{"compound": "cotunnite HfO2", "system": "+2% uniaxial strain along [010], other dimensions held", "method": "r²SCAN", "mean distance to the nearest neighbour [Å]": 2.124, "shortest distance from Hf to its first shell of neighbours [Å]": 2.119, "longest distance from Hf to its first shell of neighbours [Å]": 2.599}
{"compound": "In3Te2S2", "space_group": "C2/m", "method": "r²SCAN", "density of states within about 0.2 eV of the Fermi level [states/eV per atom]": 0.228}
{"compound": "Hg3PbS3Te", "space_group": "R3m", "method": "PBEsol", "calculated band gap [eV]": 0.0}
{"compound": "Ti3VO8", "space_group": "C222", "system": "-1.5% biaxial strain in the (100) plane", "method": "r²SCAN", "volume [Å³ per atom]": 11}
{"compound": "Mn3Co4Ge", "space_group": "P4/mmm", "method": "PBEsol+DMFT", "largest lasting moment of a d shell in the paramagnet [μB]": 3.437, "largest instantaneous moment of a d shell [μB]": 3.622}
{"compound": "Ga3B2SbN3As3", "space_group": "P31m", "system": "at 4.5 GPa", "method": "r²SCAN", "change in volume [%]": -3.935}
{"compound": "Al4Co5Nb2Ni", "space_group": "I4/mmm", "method": "r2SCAN+rVV10", "density of states within about 0.4 eV of the Fermi level [states/eV per atom]": 0.504}
{"compound": "Pt2SSe5Sn", "space_group": "P3m1", "system": "+2% biaxial strain in the (0001) plane", "method": "rev-vdW-DF2", "volume [Å³ per atom]": 22}
{"compound": "C16H8F6O6S2", "space_group": "P-1", "method": "HSE06+D3", "volume [Å³ per atom]": 11, "lab value": "volume 11.34 Å³/atom (100 K, diffraction)"}
{"compound": "Br5Li2Ni", "space_group": "Cm", "system": "-1.6% biaxial strain in the (010) plane", "method": "PBEsol", "magnetic moment [μB per atom]": 0.0}
{"compound": "PbS5Sn4", "space_group": "I4", "method": "PET-OMat-S (machine-learned potential)", "volume [Å³ per atom]": 25}
{"compound": "CrB-type BNb", "method": "MN15-L", "density of states within about 0.2 eV of the Fermi level [states/eV per atom]": 0.233, "mean Fermi velocity [10⁵ m/s]": 6.119}
{"compound": "Ga4In2S3Te3", "space_group": "Cm", "method": "SCAN", "calculated band gap [eV]": 1.4}
{"compound": "CsCl-type AlRu", "system": "+3% shear strain between [001] and [110]", "method": "HSE06", "calculated band gap [eV]": 0.0, "lab value": "unstrained AlRu (Pm-3m): band gap 0 eV (metallic, no gap)"}
{"compound": "F6Mg2Pb", "space_group": "P-31m", "method": "GLLB-SC", "calculated band gap [eV]": 8.7}
{"compound": "CuO6RuSr3", "space_group": "C2/c", "method": "PBEsol", "volume [Å³ per atom]": 13}
{"compound": "RuIrNi4Al2C", "space_group": "P4/mmm", "system": "+1.2% uniaxial strain along [110]", "method": "r²SCAN", "mean transverse strain [%]": -0.432}
{"compound": "Pb4HgSeTe4", "space_group": "I4/mmm", "method": "PBEsol", "remark": "without LO-TO splitting", "highest zone-center phonon [cm⁻¹]": 166}
{"compound": "C3CrNb3", "space_group": "R3m", "method": "r²SCAN", "density [g/cm³]": 7.526, "mean distance to the nearest neighbour [Å]": 2.137, "lattice constant a [Å]": 3.098, "lattice constant c [Å]": 29.21, "mean distance from the Cr site to its 3 nearest neighbours [Å]": 1.971}
{"compound": "C2HfPb2V3", "space_group": "P3m1", "method": "optB86b-vdW", "density of states within about 0.2 eV of the Fermi level [states/eV per atom]": 0.600}
{"compound": "TlNbF8", "space_group": "Amm2", "method": "DD-r2SCANH", "calculated smallest direct gap [eV]": 6.349}
{"compound": "Sc2Ge2O7", "space_group": "C2/m", "system": "at 9 GPa", "method": "LDA", "calculated band gap [eV]": 4.4}
{"compound": "Cs2BaCd2S4", "space_group": "C2/m", "method": "PBEsol", "calculated band gap [eV]": 1.8}
{"compound": "SiO2", "space_group": "P212121", "system": "-1% biaxial strain in the (001) plane", "method": "HSE06", "calculated band gap [eV]": 7.4, "lab value": "unstrained SiO2 (phase not stated): band gap 9.0 eV (indirect)"}
{"compound": "Br4Cl2LiRbTe", "space_group": "C2", "method": "r²SCAN", "lowest optical phonon at the zone centre (negative if imaginary) [cm⁻¹]": 30.55}
{"compound": "HfNi3P4PdTi2", "space_group": "Pm", "system": "-1% biaxial strain in the (001) plane", "method": "MGGAC", "density of states within about 0.4 eV of the Fermi level [states/eV per atom]": 0.319}
{"compound": "Bi2Cs2Pd", "space_group": "Cmcm", "method": "PBEsol", "electron effective mass [electron masses]": 0.22}
{"compound": "GaIn5P3Sb3", "space_group": "Pmm2", "method": "PBEsol", "calculated band gap [eV]": 0.0}
{"compound": "Br4Mo", "space_group": "C2/m", "system": "+1.6% uniaxial strain along [001], other dimensions held", "method": "LDA", "calculated band gap [eV]": 0.0}
{"compound": "CoMgMnPt", "space_group": "F-43m", "system": "on the lattice of MgMnRhPt", "method": "PBEsol+DMFT", "largest lasting moment of a d shell in the paramagnet [μB]": 3.788, "largest instantaneous moment of a d shell [μB]": 3.900}
{"compound": "SeSiZn", "space_group": "P3m1", "system": "on the lattice of ZnGeSe", "method": "LDA", "density of states within about 0.2 eV of the Fermi level [states/eV per atom]": 0.321, "mean Fermi velocity [10⁵ m/s]": 8.453}
{"compound": "B2FeIrY", "space_group": "I-4m2", "method": "LDA", "formation energy [eV per atom]": -0.6}